Computed values

| Compound | Symmetry | Case | Method | Result | experiment |
|---|---|---|---|---|---|
| orthorhombic CaSnO3 | - | wavelength: 193, thickness: 2000, diameter: 80, bias: 5, gap: HSE06, bands: semilocal | AMSET (on r2SCAN's bands) | photodiode electron mobility μ_n 70.4 cm² V⁻¹ s⁻¹; μ_h (photodiode) 3.4 cm² V⁻¹ s⁻¹ | - |
| cubic GeWO4 | P213, No. 198 | (201) facet | r2SCAN+U | surface energy γ 0.21 J m-2 | - |
| cubic Ag2O | Pn-3m, No. 224 | - | r2SCAN+rVV10 | atomic volume 17.6 Å³/atom | volume 17.50 Å³/atom (diffraction) |
| Ti7B10N2 | R-3m | spin-orbit: if heavy | DFT-r2SCAN | electrical resistivity of a square nanowire 8 nm wide at 300 K (r2SCAN, with any SOC correction) 47.3 uOhm cm | - |
| Sb2O2(SO4) | C2/c | (001) surface | DFT-r2SCAN | surface energy γ 0.25 J m-2 | - |
| tetragonal Si12C13P | I-4, No. 82 | - | DFT-r2SCAN | smallest eigenvalue of the plasma frequency tensor 3.29 eV; ratio of the two largest principal plasma energies (smaller/larger) 0.96; solar-weighted absorptance of a planar surface 70 %; luminous transmittance in daylight (10 nm film) 92 %; Q_LSP (−ε′/ε″) at 633 nm 0.00; power reflection coefficient at 633 nm 11 % | - |
| rhombohedral Mg6VO7 | R-3, No. 148 | - | r2SCAN+U | shear elastic modulus 130 GPa; E-modulus 311 GPa | - |
| cubic LiErHg2 | Fm-3m, No. 225 | - | DFT-r2SCAN | shear elastic modulus 13 GPa; E-modulus 36 GPa | - |
| tetragonal Cu4CdZnO8 | I-4, No. 82 | - | HSEsol | E_form -0.66 eV/atom | - |
| cubic GaN | - | start: r²SCAN | GW (G₀W₀@r2SCAN) | theoretical band gap 3.32 eV | band gap 3.3 eV (zincblende, 0 K, direct) |
| orthorhombic SiAs2Se4 | Pccm, No. 49 | - | rev-vdW-DF2 | atomic volume 26.7 Å³/atom | - |
| Ti2V5C4N3 | R-3m | - | DFT-r2SCAN | E_form -1.00 eV/atom | - |